## cubic elemental antimony (Sb) in Fm-3m
PBEsol+SOC results
volume per atom: 26.3 Å³/atom
experiment: volume = 24.49 Å³/atom (diffraction)